Calculated properties

Calculations on Zn2HgSbI3 (Pm) with r²SCAN0 yield a calculated VBM–CBM gap of 2.12 eV.
Calculations on tetragonal Ga2Ni2YC (P4/mmm) with PBEsol+DMFT yield a calculated VBM–CBM gap of 0.00 eV.
With LDA, we obtain for IrPtCu (P4/nmm) a calculated VBM–CBM gap of 0.00 eV.
Calculations on orthorhombic Al5InPAs5 (Pmm2) (external pressure of 2 GPa) with r²SCAN yield a calculated VBM–CBM gap of 1.60 eV.
Calculations on rhombohedral Ta2VN3 (R32) (with the lattice vectors of VW2N3) with HSE12 yield a calculated VBM–CBM gap of 0.00 eV.
Calculations on orthorhombic AlMnF5 (Immm) (under biaxial strain of +1.6% in the (100) plane) with r²SCAN+rVV10 yield a calculated VBM–CBM gap of 3.81 eV.
Calculations on tetragonal Al2MgTe4 (P-42m) (with the lattice vectors of MgGa2Te4) with PBEsol yield a calculated VBM–CBM gap of 1.51 eV.
With HSE06, we obtain for MoWGe2Si2 (Cmmm) a calculated VBM–CBM gap of 0.00 eV.
With OFR2, we obtain for tetragonal YB2 (I4/mmm) a calculated VBM–CBM gap of 0.00 eV. Measurements on YB2 (phase not stated) find a band gap of 0 eV (metallic, no gap).
Calculations on Zr2Mo3Ir (R-3m) (+4.5% shear strain between [11-20] and [1-100]) with HSE06 yield a calculated VBM–CBM gap of 0.00 eV.
Calculations on tetragonal NbCo2Si2 (I4/mmm) (under biaxial strain of +0.8% in the (100) plane) with SCAN yield a calculated VBM–CBM gap of 0.00 eV.
Calculations on tetragonal ordered Sr0.75Ca0.25F2 (I4/mmm) with HSE12s yield a calculated VBM–CBM gap of 9.64 eV.
Calculations on TiPtS2Se2 (C2/m) with HISS+SOC yield a calculated VBM–CBM gap of 1.03 eV.
With HSE06, we obtain for rhombohedral ordered SnSi1.5Ge0.5C2 (R3m) (external pressure of 1.5 GPa) a calculated VBM–CBM gap of 0.00 eV.
With HSE06, we obtain for rhombohedral Nb2Pb3O8 (R-3m) a calculated VBM–CBM gap of 4.13 eV. In experiments on Nb2Pb3O8 (phase not stated), the band gap is 2.72 eV.
Calculations on SnSiO4 (Cmmm) (-4.5% biaxial strain in the (001) plane) with GW (G0W0 from r²SCAN) yield a calculated VBM–CBM gap of 5.57 eV.
With evGW@r²SCAN, we obtain for Hg2AlGa3Se4 (Cm) (remark: doubtful: the cells may differ in a second way, such as a distortion that only some of them made, so their differences needn't come from the stated change) a calculated VBM–CBM gap of 2.19 eV.
With DD-PBE0, we obtain for hexagonal BN (P-6m2) (under uniaxial strain of +1% in the [0001] direction) a calculated VBM–CBM gap of 6.50 eV. When unstrained BN (P-6m2) is measured, the optical gap is 6.04 eV (deep-UV cryogenic micro-photoluminescence of the exciton).
Calculations on orthorhombic CaSr5GeO8 (Immm) with vdW-DF yield a calculated VBM–CBM gap of 1.99 eV.
Calculations on Ta4Ni7Ir (C2/m) with r²SCAN+rVV10 yield a calculated VBM–CBM gap of 0.00 eV.
Calculations on BaY2O2 (I4/mmm) with HISS yield a calculated VBM–CBM gap of 0.00 eV.
With optB88-vdW, we obtain for rhombohedral MoNb3S8 (R3m) (under biaxial strain of +1.5% in the (0001) plane) a calculated VBM–CBM gap of 0.00 eV.
With HSE06, we obtain for tetragonal TiPbO3 (uniaxial ε_[100] = +2%, ε_⊥ = 0) a calculated VBM–CBM gap of 3.10 eV.
With revTPSS, we obtain for tetragonal Mg3YCa2 (P4/mmm) a calculated VBM–CBM gap of 0.00 eV.
With HSE06, we obtain for VP2 (C2/m) (+1.6% uniaxial strain along [001]) a calculated VBM–CBM gap of 0.00 eV.
With PBEsol, we obtain for rhombohedral Mg7Se2Te5 (R3m) a calculated VBM–CBM gap of 1.79 eV.
With HSE06, we obtain for YPd5Te (P4/mmm) a calculated VBM–CBM gap of 0.00 eV.
With revM06, we obtain for trigonal RhKTe2 (P-3m1) a calculated VBM–CBM gap of 2.16 eV.
With HSE06, we obtain for cubic double perovskite WZnBa2O6 a calculated VBM–CBM gap of 4.51 eV.
With PBE0, we obtain for monoclinic ordered PbCdS1.5Te0.5 (Cm) (remark: doubtful: the step to a band edge, which was taken from another method's bands, may not hold here) a calculated VBM–CBM gap of 1.99 eV.
With LDA, we obtain for WRh (Pmma) a calculated VBM–CBM gap of 0.00 eV. Experiment gives WRh (phase not stated) a band gap of 0 eV (a metal, no gap).
With HISS, we obtain for hexagonal Zr4GeC2P (P-6m2) a calculated VBM–CBM gap of 0.00 eV.